## monoclinic Tl2Hg3S4 (space group C2/c, monoclinic)
r²SCAN+rVV10 results
bulk modulus: 28 GPa

## monoclinic OsAsTe (space group P2_1/c, monoclinic)
DFT-r2SCAN results
density: 10.83 g/cm³
energy above competing phases: 83 meV/atom
cohesive energy: 4.55 eV/atom
experiment: density 10.99 g/cm³ (arsenopyrite type, 298 K, X-ray density)

## rock-salt NaF (space group Fm-3m)
DFT (LDA) results
formation energy: -2.9 eV per atom
experiment: formation enthalpy -136 kcal/mol (rock-salt)

## tetragonal Ba3OsON4 (space group I4/mcm, tetragonal)
DFT-r2SCAN results
volume: 18 Å³ per atom

## Cs2ScInF6 (space group Fm-3m)
DD-r²SCANH with spin-orbit coupling results
calculated band gap: 6.7 eV

## rock-salt MgS (space group Fm-3m)
r²SCANh results
formation energy: -1.7 eV per atom
experiment: formation enthalpy -351.6 kJ/mol, or -1.822 eV/atom (298 K)

## trigonal LiYMo3O8 (space group P3m1, trigonal)
r²SCAN+U results
density: 5.31 g/cm³
energy above competing phases: 83 meV/atom
experiment: density 5.72 g/cm³ (powder)

## monoclinic RbSbO2 (space group C2/c, monoclinic)
DFT-HSE06 results
calculated band gap: 3.1 eV

## trigonal Hf4B4Bi3 (space group P-3m1, trigonal)
r²SCAN+rVV10 results
net magnetic moment: 0.0 μB per atom

## rhombohedral NaLiO (space group R-3, rhombohedral)
DFT-r2SCAN results
volume: 11 Å³ per atom

## tetragonal AgBS2 (space group I-42d, tetragonal)
DFT-PBE results
density: 4.64 g/cm³
energy above competing phases: 64 meV/atom
cohesive energy: 3.96 eV/atom

## monoclinic Na2FeTeO6 (space group C2, monoclinic)
r²SCAN+U results
largest atomic moment: 3.44 μB
magnetisation: 0.29 T

## HfN2 (space group P63/mmc)
an optimally tuned hybrid with spin-orbit coupling results
calculated band gap: 2.4 eV

## orthorhombic LaPt2Si (space group Cmcm, orthorhombic)
DFT-r2SCAN results
formation energy: -1.2 eV per atom

## cubic VIrSb (space group F-43m, cubic)
DFT-r2SCAN results
net magnetic moment: 0.0 μB per atom

## hexagonal Ti2ReB6 (space group P-6m2, hexagonal)
DFT-PBE results
bulk modulus: 257 GPa

## B2 KCl
r²SCAN+rVV10 results
volume: 26 Å³ per atom
experiment: KCl (Fm-3m): volume 31.08 Å³/atom (298 K, diffraction)

## PbSb2O6-type SrSb2O6 (space group P-31m)
evGW0 from PBE results
least direct gap by evGW0: 6.01 eV

## β-Al2TiO5
DFT-HSE06 results
calculated band gap: 4.8 eV

## tetragonal Rb4RhO5 (space group I4, tetragonal)
DFT-r2SCAN results
calculated band gap: 0.7 eV

## triclinic AlMoCl6 (space group P-1, triclinic)
r²SCAN+rVV10 results
calculated least direct gap: 2.24 eV

## orthorhombic Cs3NiO4 (space group Imm2, orthorhombic)
r²SCAN+rVV10 results
formation energy: -1.2 eV per atom

## tetragonal LiCeOsSi2 (space group P4/nmm, tetragonal)
DFT-r2SCAN results
net magnetic moment: 0.2 μB per atom

## tetragonal NdOs2P2 (space group I4/mmm, tetragonal)
DFT-r2SCAN results
shear modulus: 71 GPa
Young's modulus: 178 GPa

## trigonal VWC2 (space group P3m1, trigonal)
the learned potential PET-OMATPES, at its own relaxed structure and not DFT's results
volume in a learned potential, at its own relaxed structure: 9.70 Å³ per atom
formation energy in a learned potential, at its own relaxed structures: -0.302 eV per atom
energy above rivals in a learned potential, at its own relaxed structures: 66 meV per atom

## CsRhBr3 (space group Pm-3m)
DFT-r2SCAN results
formation energy: -1.0 eV per atom

## tetragonal Y2NbSiN5 (space group P4/nmm, tetragonal)
DFT-HSE06 results
formation energy: -1.4 eV per atom

## double perovskite Pr2CoRuO6
r²SCAN+U results
density: 7.22 g/cm³
energy above competing phases: -23 meV/atom

## tetragonal CsAgCd2Te3 (space group P4_2/mmc, tetragonal)
r²SCAN+rVV10 results
volume: 37 Å³ per atom

## tetragonal TaPt2Zn (space group I4/mmm, tetragonal)
DFT-r2SCAN results
volume: 15 Å³ per atom

## monoclinic CsHgBO3 (space group C2/c, monoclinic)
DFT-HSE06 results
calculated least direct gap: 3.59 eV

## MgNiFe2Te4 (space group I-42m)
DFT-r2SCAN results
volume: 28 Å³ per atom